Calculated properties

Within revTPSS, Ta2BP in P63/mmc is found to have an atomic volume of 13.8 Å^3/atom.
RbCdClBr2 in P21/m (+0.75% biaxial strain in the (001) plane) was studied in DFT (r2SCAN), where its atomic volume equals 32.9 Å^3/atom.
Within DFT (r2SCAN), L12 FePd₃ is found to have an atomic volume of 14.4 Å^3/atom.
Within DFT (PBEsol), O₅PbSr₄ in I4, no. 79 is found to have an atomic volume of 16.9 Å^3/atom.
tetragonal LaVO4 in I41/amd was studied in PET-OMat-S (machine-learned potential), where its atomic volume equals 15.6 Å^3/atom. Experiment gives LaVO4 (P21/c) a volume of 13.90 Å³/atom (293 K, diffraction).
delafossite ScCuO2 in R-3m (+1.5% biaxial strain in the (11-20) plane) was studied in r²SCAN0, where its atomic volume equals 12.9 Å^3/atom. When unstrained ScCuO2 (R-3m) is measured, the volume is 12.75 Å³/atom (diffraction).
Within optB88-vdW, GeO₆SiSn in P312, no. 149 is found to have an atomic volume of 9.9 Å^3/atom.
Within DFT (PBEsol), AlGa₅N₆ in Cmmm, no. 65 is found to have an atomic volume of 9.2 Å^3/atom.
Au₂RhTa in P4/mmm, no. 123 was studied in PET-OMAD-S (machine-learned potential) (remark: doubtful: it relaxed to a cell whose proportions differ from the given one's by over 8%), where its atomic volume equals 16.0 Å^3/atom.
Within DFT (LDA), HfGa7 in Fm-3m is found to have an atomic volume of 16.6 Å^3/atom.
Within WC, MgSnZr₂ in P4/mmm, no. 123 is found to have an atomic volume of 21.3 Å^3/atom.
Within r²SCAN+rVV10, BrF₅MnRb₂ in I4mm, no. 107 is found to have an atomic volume of 18.5 Å^3/atom.
Within vdW-DF2, F₄Na₂O₂W in C2/m, no. 12 is found to have an atomic volume of 15.8 Å^3/atom. When F4Na2O2W (Pbcn) is measured, the volume is 13.99 Å³/atom (diffraction).
AuCuPd₂ in P4/mmm, no. 123 was studied in DFT (PBEsol), where its atomic volume equals 14.3 Å^3/atom.
TiNi2Pb in Fm-3m was studied in MACE-MPA-0 (machine-learned potential), where its atomic volume equals 15.2 Å^3/atom.
Within DFT (r2SCAN), In₇N₂P₅ in R3m, no. 160 is found to have an atomic volume of 22.7 Å^3/atom.
Within r²SCAN+D3(BJ)-ATM, Sr2CuInO3S in P4/nmm (+0.8% biaxial strain in the (001) plane) is found to have an atomic volume of 16.2 Å^3/atom.
Within r²SCAN+SOC, HfTiB4 in Pmmm is found to have an atomic volume of 9.2 Å^3/atom.
Within DFT (r2SCAN), InSbSe₂ in P4/mmm, no. 123 is found to have an atomic volume of 26.0 Å^3/atom.
Within hybrid DFT (HSE06), C11b AlCr₂ in I4/mmm, no. 139 (+0.8% equibiaxial strain in (110)) is found to have an atomic volume of 12.3 Å^3/atom.
Within EAM (force field), Au₄Pt in I4/m, no. 87 (-0.75% equibiaxial strain in (100)) is found to have an atomic volume of 17.3 Å^3/atom.
Within PET-OMAD-S (machine-learned potential), CsCl-type AlY is found to have an atomic volume of 22.6 Å^3/atom.
AlAsO4 in F-43m was studied in hybrid DFT (HSE06), where its atomic volume equals 19.8 Å^3/atom. Experiment gives AlAsO4 (P3121) a volume of 13.63 Å³/atom (293 K, diffraction).
AgCuPt in P4/nmm, no. 129 was studied in optB88-vdW, where its atomic volume equals 15.0 Å^3/atom.
Within vdW-DF2, Mg3Hf2TiIr3Ga3 in Imm2 is found to have an atomic volume of 17.1 Å^3/atom.
Within BEEF-vdW, AgH₃K in I4/mmm, no. 139 is found to have an atomic volume of 15.2 Å^3/atom.
Mg₂N₂Sr in P3̄m1, no. 164 (-0.75% [11̄00] uniaxial strain) was studied in OFR2, where its atomic volume equals 14.2 Å^3/atom.
B3 aluminum monophosphide (+1% equibiaxial strain in (110)) was studied in SevenNet-0 (machine-learned potential), where its atomic volume equals 21.1 Å^3/atom.
stannous telluride in P6₃/mmc, no. 194 was studied in DFT (LDA), where its atomic volume equals 31.1 Å^3/atom. Experiment gives SnTe (Fm-3m) a volume of 31.55 Å³/atom (diffraction).
V6Pd2CuAu in Amm2 (-1% uniaxial strain along [001]) was studied in DFT (PBEsol), where its atomic volume equals 13.5 Å^3/atom.
rock-salt cadmium monoxide was studied in rVV10, where its atomic volume equals 13.7 Å^3/atom. In the lab, it shows a volume of 12.94 Å³/atom (diffraction).
Within HSE03, CrF₅Rb₂ in P4/mmm, no. 123 is found to have an atomic volume of 19.4 Å^3/atom. Measurements on CrF5Rb2 (Pnma) find a volume of 16.11 Å³/atom (diffraction).